Calculated properties

Calculations on SiO2 [P6322] (-2.4% uniaxial strain along [0001], other dimensions held) with r2SCAN+D4 yield an average electron effective mass of 0.57 m_0. Experiment gives SiO2 (amorphous) an electron mass of 0.5 m_e (film, tunnelling effective mass, thermally grown thin oxide, Fowler-Nordheim tunnelling).
With HSE06+D3, we obtain for CClF3 [Cmc2_1, no. 36] (3 GPa) (remark: doubtful) a hole conductivity effective mass (directional harmonic mean) of 5.628 m_0.
Calculations on bismuth nickel oxide (BiNiO3) [Imma, no. 74] with DFT-r2SCAN yield a near-Fermi-level density of states (DOS, window half-width ≈ 0.2 eV) of 0.185 states/eV per atom, a spin polarisation near the Fermi level of 77.94 % and a largest atomic spin magnetic moment of 0.991 Bohr magnetons. Experiment gives BiNiO3 (P-1) an ordered moment of 1.76 μB (for Ni, 5 K, neutron powder diffraction).
Calculations on D022 NbAl3 [I4/mmm] (-1% biaxial strain in the (110) plane) with LDA (VWN) yield a near-Fermi-level density of states (DOS, window half-width ≈ 0.2 eV) of 0.161 states/eV per atom and an average electron speed at the Fermi level of 2.887 10⁵ m/s.
With DFT-HSE06, we obtain for the Ti-Mo-Ru compound Ti3Mo2Ru5 [P4/mmm, no. 123] a near-Fermi-level density of states (DOS, window half-width ≈ 0.2 eV) of 0.535 states/eV per atom.
With r2SCAN+rVV10, we obtain for C10H6Cl2N2S2 [P-1, no. 2] (3 GPa) an average electron effective mass of 0.76 m_0.
Calculations on scandium tantalum phosphide (ScTaP2) [P4/mmm, no. 123] with DFT-PBEsol yield a near-Fermi-level density of states (DOS, window half-width ≈ 0.2 eV) of 0.473 states/eV per atom and an average electron speed at the Fermi level of 6.947 10⁵ m/s.
With DFT-r2SCAN, we obtain for strontium scandium tantalum oxide (Sr2ScTaO6) [P4/mmm, no. 123] a lattice parameter along the a axis of 4.045 Å, a lattice parameter c of 8.174 Å, a density of 6.173 g/cc and a mean distance to the closest neighbouring atom of 2.136 Å.
With DFT-HSE06, we obtain for Be2Zn2STe3 [R3m, no. 160] (under +3.38% shear between [11-20] and [0001]) a calculated direct gap E_g,dir of 1.673 eV, an E(ε) − E(0) of 2.490 meV/atom and a shear stress of 1.012 GPa.
With r2SCAN+D4, we obtain for bismuth indium selenide (BiInSe3) [R3m, no. 160] an E_f of -0.55 eV/atom.
Calculations on Ga5N3P2 [R3m, no. 160] (ε_biax = -1.5% in the (0001) plane) with DFT-r2SCAN yield a calculated band gap of 0.00 eV.
Calculations on α-BaCu2Se2 (ε_biax = +1.5% in the (001) plane) with GW (G₀W₀@r2SCAN) yield a calculated band gap of 1.17 eV. In the lab, BaCu2Se2 (Pnma) shows an optical gap of 1.8 eV (roughly, at room temperature, by optical transmission and diffuse reflectance, on a polycrystal).
Calculations on the Pd-Au-Tl compound Pd2AuTl [P4_2/mmc, no. 131] (4 GPa) with DFT (LDA) yield a near-Fermi-level density of states (DOS, window half-width ≈ 0.4 eV) of 0.368 states/eV per atom.
With LAK, we obtain for the Co-Sn compound Co7Sn [Fm-3m, no. 225] (ε = +2.4% along [110], all other strain components zero) (remark: doubtful) an E(ε) − E(0) of 4.520 meV/atom and a σ (uniaxial, tension positive) of 4.888 GPa.
Calculations on copper tin arsenide (CuSn2As3) [Cc, no. 9] with DFT-r2SCAN yield a distance from arsenic to the closest atom in its first coordination shell of 2.364 Å and a maximum distance from As to its first-shell neighbors of 2.668 Å.
With DFT-HSE06, we obtain for aluminum sulfide (Al2S3) [Cm, no. 8] (in the Ga2S3 lattice) a calculated band gap of 2.85 eV. As measured, unstrained Al2S3 (α, P61) has a band gap of 4.1 eV (300 K).
Calculations on the V-Ru compound VRu [Imma, no. 74] with DFT-PBEsol yield a volume of 13.1 Å^3/atom. In the lab, VRu (Pm-3m) shows a volume of 13.50 Å³/atom (diffraction).
With DFT-HSE06, we obtain for Fe2Pt [P-3m1] (at 20 GPa) a volume of 12.7 Å^3/atom.
With DFT-r2SCAN, we obtain for MnGe2SeTe2 [I4/mmm, no. 139] (remark: not the ground state) a density of 5.983 g/cc, a mean distance to the closest neighbouring atom of 2.779 Å, a lattice parameter along the a axis of 4.142 Å, a lattice parameter c of 17.29 Å and a ⟨d_NN⟩ (Mn site, 6-fold coordination) of 2.895 Å.
Calculations on silver tungsten oxide (Ag4WO5) [I4/m, no. 87] (ε_biax = -1% in the (001) plane) with PET-OMat-S (machine-learned potential) yield an E(ε) − E(0) of 0.722 meV/atom and an avg. in-plane stress (+ = tension) of -0.816 GPa.
With DD-RSH-CAM, we obtain for C3H20N4O10 [Fmm2, no. 42] (1 GPa) a calculated band gap of 9.98 eV.
With DFT-r2SCAN, we obtain for W6PtNi [P4/mmm] a lattice parameter along the a axis of 3.942 Å, a lattice parameter c of 7.800 Å, a density of 18.59 g/cc and a mean distance to the closest neighbouring atom of 2.746 Å.
With HISS, we obtain for Pb2UP2O10 [C2/m, no. 12] (remark: doubtful: it relaxed to a cell whose proportions differ from the given one's by over 8%) a volume of 17.1 Å^3/atom. In the lab, Pb2UP2O10 (P-1) shows a volume of 15.35 Å³/atom (diffraction).
With SevenNet-0 (machine-learned potential), we obtain for chromium boride (CrB3) [R-3m, no. 166] (in the MoB3 lattice) a bulk modulus B of 84 GPa.
With DFT-PBEsol, we obtain for nickel thallium phosphide (Ni5TlP) [P4/mmm, no. 123] a volume of 12.3 Å^3/atom.
Calculations on the Cu-Sn compound Cu3Sn [I4/mmm, no. 139] with PBEsol+SOC yield an E_f of 0.02 eV/atom. Measurements on Cu3Sn (phase not stated) find a formation enthalpy of -8 kcal/mol (298 K).
Calculations on MgCd4Zn2Te7 [Imm2] (-1% uniaxial strain along [100]) with DFT-PBEsol yield a calculated direct gap E_g,dir of 0.891 eV.
With SCAN, we obtain for anticotunnite Mg2Ge a near-Fermi-level density of states (DOS, window half-width ≈ 0.4 eV) of 0.176 states/eV per atom.
Calculations on InAlBP3 [Imm2, no. 44] with MACE-MPA-0 (machine-learned potential) yield a lowest Γ-point phonon frequency excluding acoustic modes (imaginary reported as negative) of 71.28 cm-1.
Calculations on the Cs-K-Mg-Pb compound CsKMgPb [Ama2, no. 40] with HSE12s yield a calculated band gap of 0.17 eV.
With DFT-PBEsol, we obtain for chalcopyrite CuAlS2 (under biaxial strain of +1% in the (001) plane, other dimensions fixed) a hole conductivity effective mass (directional harmonic mean) of 0.656 m_0, an E(ε) − E(0) of 1.946 meV/atom and an avg. in-plane stress (+ = tension) of 1.848 GPa. Measurements on unstrained CuAlS2 (I-42d) find a hole mass of 1.1 m_e (single crystal, heavy holes, topmost valence band V1, from exciton translation mass 1.0-1.3, exciton reflectivity analysis).
Calculations on magnesium tungsten nitride (Mg3WN4) [C2/m, no. 12] (ε_biax = -0.5% in the (001) plane) with mBJ yield a hole conductivity effective mass (directional harmonic mean) of 0.920 m_0.